Crystal	Space group	System	Method	Result	measured
B1 BaS	-	-	DD-r2SCANH with spin-orbit coupling	excess of the least direct gap over the band gap by DD-r2SCANH 0.10 eV	-
K2(HTeO3)2·H2O	P21	-	a switching path (energies and Berry phases in r2SCAN)	ideal switching field 82.0 MV/cm	-
rhombohedral Au3ScCl6 (gold scandium chloride)	R-3, no. 148	-	HSE06, on the structure from r2SCAN+rVV10, of the electrons alone, at long wavelengths	refractive index in HSE06 2.086; birefringence in HSE06 0.127	-
rhombohedral LiPtH2 (lithium platinum hydride)	R-3m, no. 166	-	PBEsol	density 10.08 g/cm³; states at Fermi level 0.13 per eV per atom	-
monoclinic TlNbO4 (thallium niobium oxide)	P2/c, no. 13	-	r²SCAN	electronic permittivity 5.85; lowest optical vibration 84 cm⁻¹; highest vibration at Γ, with the longitudinal shift 792 cm⁻¹	-
tetragonal Rb2PdBr4 (rubidium palladium bromide)	P4/mmm, no. 123	-	r2SCAN+rVV10	static dielectric constant 5	-
α-AgMgSb	-	temperature: 300	Boltzmann equation in r2SCAN	mean width of the phonons, as a share of their frequency, in r2SCAN at 300 K 8.1 %	-
cubic CaHfRh2 intermetallic	Fm-3m, no. 225	-	r²SCAN	mean ε2 of the transitions between bands from 800 to 2500 nm 33.7; mean absorption of a small sphere in water from 700 to 1350 nm 6.1 μm² per μm³; mean absorption of a small sphere in water from 400 to 700 nm 23.5 μm² per μm³	-
LuYTl2	Fm-3m	-	r²SCAN	formation energy -0.4 eV/atom	-
orthorhombic Li4SnS4 (lithium tin sulfide)	Pnma, no. 62	-	r²SCAN	electronic permittivity 4.17; lowest optical vibration at Γ 35 cm⁻¹; highest vibration at Γ, with the longitudinal shift 475 cm⁻¹	-
cubic Mg2PtGa intermetallic	Fm-3m, no. 225	-	r2SCAN, from the optical spectrum	plasma energy of the free electrons 8.40 eV	-
monoclinic InBi2S4Cl	C2/m, no. 12	-	r2SCAN+rVV10	net magnetic moment 0.0 μB/atom	-
K2SnO2	P212121	-	HSE06	theoretical least direct gap 3.20 eV	-
tetragonal LaCd2Zn2 intermetallic	I4/mmm, no. 139	-	r²SCAN	density 7.38 g/cm³; energy above competing phases 5 meV/atom; states at Fermi level 0.78 per eV per atom	-
ilmenite-type VCuO3	R-3, no. 148	-	r²SCAN	density 5.47 g/cm³; energy above competing phases -7 meV/atom; cohesive energy 5.33 eV/atom	-
orthorhombic NaCuHfSe3 (sodium copper hafnium selenide)	Cmcm, no. 63	-	an independent-particle absorption spectrum (r2SCAN+rVV10, shifted to HSE06's gap)	birefringence at 589 nm 0.760; refractive index at 589 nm 3.29; theoretical height of the onset of absorption above the band gap 0.07 eV	-
cubic Ti4H3 (titanium hydride)	I-43d, no. 220	-	r²SCAN	formation energy -0.3 eV/atom	-
KBr2Cl	P4/nmm	-	r²SCAN	density 2.68 g/cm³; energy above competing phases 7 meV/atom; cohesive energy 2.32 eV/atom	-
AlPS4	P222	-	optB86b-vdW	volume 25 Å³/atom	volume 23.99 Å³/atom (diffraction)
monoclinic Cs2BIBr6	C2/c, no. 15	-	r2SCAN+rVV10	density 4.19 g/cm³; energy above competing phases 6 meV/atom; cohesive energy 2.94 eV/atom	-
rhombohedral MgPb2TeO6	R3, no. 146	-	r2SCAN, of the electrons alone, at long wavelengths	refractive index 2.240; birefringence 0.004	-
YbCu4In	F-43m	-	r²SCAN	density 9.83 g/cm³; energy above competing phases -24 meV/atom; cohesive energy 3.60 eV/atom	-
orthorhombic TlIn3Br4 (thallium indium bromide)	Pmmn, no. 59	-	r²SCAN	hole mass in the heaviest direction 17.87 mₑ; holes' distance to the next band at their edge 0.05 eV; electrons' least distance to the next band, among the states near their edge 0.17 eV; holes' least distance to the next band, among the states near their edge 0.00 eV; distance from the electrons' edge to the other spin's 0.00 eV; distance from the holes' edge to the other spin's 0.00 eV	-
orthorhombic ScWTcOs intermetallic	Pmma, no. 51	-	r²SCAN	volume 16 Å³/atom	-
1T-Sc2CCl2	P-3m1, no. 164	-	GW (G0W0 from r2SCAN)	theoretical band gap 2.0 eV	-
tetragonal Ta2Se (tantalum selenide)	P4/nmm, no. 129	-	r2SCAN, from the optical spectrum	plasma energy of the free electrons 2.71 eV	-
rhombohedral Sn2PS	R-3m, no. 166	-	r²SCAN	theoretical band gap 0.0 eV	-
monoclinic ZnIn2Se4 (zinc indium selenide)	P21/m, no. 11	-	HSE06+D3	theoretical band gap 1.8 eV	ZnIn2Se4 (defect chalcopyrite, I-4): band gap 1.82 eV (298 K)
tetragonal UK2GeO6	P42/m, no. 84	-	r2SCAN+rVV10	lowest optical vibration 33 cm⁻¹; highest vibration at Γ, with the longitudinal shift 875 cm⁻¹; total width of the hyperbolic ranges 310 cm⁻¹; lowest polar vibration 33 cm⁻¹	-
tetragonal ordered GaSb0.5P0.5	P-4m2, no. 115	-	HSE06	static dielectric constant 13	-
KPd2S3	R-3m	-	r²SCAN	static dielectric constant 12	-
monoclinic CuBaSi2P3	P21/m, no. 11	-	r²SCAN	net magnetic moment 0.0 μB/atom	-